O5 Ta1 W1 (space group C2/c) was studied in GAM (remark: doubtful: it relaxed to a cell whose proportions differ from the given one's by over 8%), where its mean density of states in a window of roughly ±0.4 eV centred on E_F equals 0.550 states/eV per atom.
Mo4NiGaS8 (space group F-43m) (on the lattice of Cr4NiGaS8) was studied in TM, where its mean density of states in a window of roughly ±0.4 eV centred on E_F equals 0.451 states/eV per atom.
Re1 Se8 Ti3 (space group P-3m1) was studied in DFT (LDA), where its mean density of states in a window of roughly ±0.4 eV centred on E_F equals 0.625 states/eV per atom, its near-E_F spin polarization equals 7.63 % and its largest local magnetic moment (spin contribution) equals 0.443 μ_B.
Cu2 Mn1 Pt1 (space group I4/mmm) (uud spin arrangement) was studied in DFT-PBEsol, where its mean density of states in a window of roughly ±0.4 eV centred on E_F equals 0.493 states/eV per atom, its near-E_F spin polarization equals -8.59 %, its largest local magnetic moment (spin contribution) equals 3.618 μ_B and its energy relative to the solution from a ferromagnetic initial guess equals 87.11 meV per Mn atom.
Co5 Ge2 Ni2 Si2 (space group P3m1) (uniaxially strained by +2% along [11-20]) was studied in DFT (LDA), where its mean density of states in a window of roughly ±0.4 eV centred on E_F equals 0.918 states/eV per atom, its near-E_F spin polarization equals -11.15 % and its largest local magnetic moment (spin contribution) equals 0.363 μ_B.
Within DFT-PBEsol, AlFe (space group Pm-3m) is found to have a mean density of states in a window of roughly ±0.4 eV centred on E_F of 1.169 states/eV per atom, a near-E_F spin polarization of -59.36 % and a largest local magnetic moment (spin contribution) of 0.723 μ_B. As measured, it has an ordered moment of 0 μB (for Fe).
Within DFT (LDA), Fe2Ru9Cu (space group P4/mmm) is found to have a mean density of states in a window of roughly ±0.4 eV centred on E_F of 1.194 states/eV per atom and a largest local magnetic moment (spin contribution) of 0.000 μ_B.
Ca3 In1 Ni8 (space group R3m) (15 GPa) was studied in DFT-r2SCAN, where its mean density of states in a window of roughly ±0.4 eV centred on E_F equals 0.688 states/eV per atom.
C4 Ge2 Si3 Sn3 (space group Cm) ((001) plane strained biaxially by +1.6%, remaining dimensions unchanged) was studied in DFT-r2SCAN, where its mean density of states in a window of roughly ±0.4 eV centred on E_F equals 0.111 states/eV per atom, its ΔE vs. the undeformed cell equals 6.438 meV per atom and its average in-plane stress (σ_xx + σ_yy)/2 (tensile > 0) equals 3.923 GPa.
Within DFT-HSE06, Pt3 Ta1 (space group Pmmn) is found to have a mean density of states in a window of roughly ±0.4 eV centred on E_F of 0.389 states/eV per atom, a shear modulus (VRH average) of 98.03 GPa, an E_VRH of 264.2 GPa, a ν_VRH of 0.348, a speed of sound (longitudinal, polycrystalline) of 4.519 km s⁻¹ and a transverse elastic wave velocity in the polycrystal of 2.184 km s⁻¹.
Within DFT-r2SCAN, Hf7Ni6 (space group R-3m) is found to have a mean density of states in a window of roughly ±0.4 eV centred on E_F of 0.938 states/eV per atom.
O2 Sn1 Zn1 (space group P4mm) was studied in rev-vdW-DF2, where its mean density of states in a window of roughly ±0.4 eV centred on E_F equals 0.128 states/eV per atom.
Cr1 N6 Nb3 Zr2 (space group P3m1) ((0001)-layered antiferromagnetic order) was studied in DFT-r2SCAN, where its mean density of states in a window of roughly ±0.4 eV centred on E_F equals 0.394 states/eV per atom, its largest local magnetic moment (spin contribution) equals 2.508 μ_B and its energy referenced to the state obtained from a ferromagnetic (FM) initial guess equals -5.27 meV per Cr atom.
Ag1 Cu2 O4 (space group Imma) (-0.5% isotropic strain within the (010) plane) was studied in MS0, where its mean density of states in a window of roughly ±0.4 eV centred on E_F equals 0.413 states/eV per atom.
Rh1 Sn2 (space group Cmce) was studied in HSE12, where its mean density of states in a window of roughly ±0.4 eV centred on E_F equals 0.265 states/eV per atom.
Within DFT-PBEsol, Al3 Ga3 N4 P2 (space group P3m1) is found to have a mean density of states in a window of roughly ±0.4 eV centred on E_F of 0.074 states/eV per atom.